DFT results

formula; symmetry; system; experiment; method; remark; result
bismuth sulphide; -; two-dimensional (2D) nanosheet; -; DFT-PBEsol; -; CBM depth below vacuum 4.46 eV
layered lithium nickel dioxide; R-3m; -; band gap = 0.4 eV (powder); DFT-PBE; -; calculated bandgap 0.00 eV
monoclinic SnGe2O6; C2/c; biaxially strained by +0.5% in the (001) plane; -; DFT-PBEsol; -; calculated smallest direct gap 2.297 eV
rhombohedral sodium bismuth tetrafluoride; R-3m; -; -; PET-MAD-S 1.6+D3(BJ) (machine-learned potential); -; incompressibility 50 GPa
HfSn3S7Se; P3m1; -; -; SevenNet-0+D3(BJ) (machine-learned potential); without LO-TO splitting; ω_max(Γ) 332 cm⁻¹
cubic lanthanum gallium oxide; Pm-3m; -; -; DFT (LDA); doubtful: it includes the strain energy of another functional's geometry; formation energy from the elements -2.98 eV per atom
monoclinic HfGeSiTe6; P2; -; -; MACE-MPA-0 (machine-learned potential); without LO-TO splitting; ω_max(Γ) 376 cm⁻¹
Cd2STe; P3m1; -; -; MACE-MPA-0 (machine-learned potential); -; frequency of the lowest Γ-point optical mode (negative values denote imaginary frequencies) 35.82 cm⁻¹
orthorhombic AuPb4; Ccce; -; -; MACE-MPA-0 (machine-learned potential); -; formation energy from the elements -0.03 eV per atom
hexagonal TaNbVN3; P-6; -; -; PET-OMat-S (machine-learned potential); without LO-TO splitting; ω_max(Γ) 656 cm⁻¹
21R-carborundum; -; biaxially strained by +2.4% in the (0001) plane; -; DFT-PBE; -; strain perpendicular to the (0001) plane -0.432 %
tetragonal tantalum monophosphide; I4_1md; -; -; WC; -; formation energy from the elements -1.01 eV per atom
orthorhombic HfWO4; Cmmm; -3% axial strain along [001] at fixed cross-section; -; DFT-PBE; -; "density of states within about 0.2 eV of the Fermi energy 0.662 states/eV per atom; strain energy E_s 11.79 meV atom⁻¹; uniaxial stress (tension positive) -10.45 GPa"
In6TeS2Se3; -; sheet, -1.2% biaxial strain in its plane; -; DFT-PBE; -; calculated bandgap 1.69 eV
ScAl2N3; P3m1; +1% biaxial strain in the (0001) plane; -; revTPSS; -; volume per atom 12.0 A^3/atom
trigonal ordered Mg0.5Hg0.5Te; P3m1; -; -; r2SCAN+D4; -; "elastic constant C33 66.90 GPa; elastic constant C44 10.85 GPa; ν (Hill average) 0.353; polycrystalline longitudinal sound velocity 3.140 km s⁻¹; polycrystalline shear wave velocity 1.497 km s⁻¹; Debye characteristic temperature from elastic data 154.4 K"
monoclinic ordered Zr0.8Ti0.2N; C2/m; biaxially strained by +3% in the (001) plane; -; PET-OMat-S (machine-learned potential); -; volume per atom 12.2 A^3/atom
orthorhombic MnTa; Pmmn; -; -; DFT-PBE; "not the ground state; doubtful"; "nearest-neighbor distance averaged over all atoms 2.631 Å; c 5.077 Å"
monoclinic TiSn3S4Se4; C2/m; biaxially strained by +3% in the (010) plane; -; SevenNet-l3i5 (machine-learned potential); -; "strain energy E_s 7.779 meV atom⁻¹; direction-averaged in-plane stress σ_ip (positive for tension) 1.579 GPa"
Au2InSb; P4/mmm; -; -; PET-OMat-S (machine-learned potential); doubtful: it relaxed to a cell whose proportions differ from the given one's by over 8%; "elastic constant C44 5.31 GPa; ν (Hill average) 0.448; polycrystalline longitudinal sound velocity 2.596 km s⁻¹; polycrystalline shear wave velocity 0.799 km s⁻¹; Debye characteristic temperature from elastic data 96.66 K"
PbSrHfZrO6; F-43m; -; -; DFT-PBEsol; -; calculated bandgap 3.02 eV
trigonal ordered CuIn0.5Al0.5O2; P-3m1; -; -; AM05; -; effective mass of electrons 0.54 m_0
CsCl-type ruthenium monosilicide; Pm-3m; under 4.5 GPa pressure; -; DFT-PBEsol; doubtful: it includes the strain energy of another functional's geometry; enthalpy with the P213 phase taken as zero -38.43 meV atom⁻¹
orthorhombic SrSbBr; Fmmm; using the BaSbBr cell parameters; -; DFT-PBE; -; density of states within about 0.2 eV of the Fermi energy 0.701 states/eV per atom
tetragonal Sr2NbSnO6; P4/mmm; -; -; rVV10; -; density of states within about 0.2 eV of the Fermi energy 0.419 states/eV per atom
trigonal Y2GaN3; P-3m1; under 10 GPa pressure; -; DFT-PBEsol; -; incompressibility 222 GPa
trigonal GaAlCO; P3m1; +2.4% strain applied along the [0001] axis; -; DFT-PBEsol; -; volume per atom 11.9 A^3/atom
Hf2PtSnS8; -; sheet; -; DFT (LDA); -; calculated bandgap 0.87 eV
AlB2-type VB2; P6/mmm; -0.8% uniaxial strain along [1-100]; -; PET-OMat-S (machine-learned potential); without LO-TO splitting; ω_max(Γ) 933 cm⁻¹
Ir5CoAl6; Cmmm; -2% uniaxial strain along [100]; -; DFT-PBE; -; "length of lattice vector a 4.157 Å; lattice constant b 12.76 Å; c 6.025 Å; D_calc 12.28 g cm⁻³; nearest-neighbor distance averaged over all atoms 2.556 Å; d_min(Co–first shell) 2.536 Å"
In4Al2N3As3; Pmm2; -3% biaxial strain in the (001) plane; -; DFT-PBEsol; -; "longest As bond length in the first coordination shell 2.606 Å; strain perpendicular to the (001) plane 4.311 %"
cubic copper dioxide; Fd-3m; under 8 GPa pressure; -; DFT-PBE; -; magnetization M 0.32 μB/atom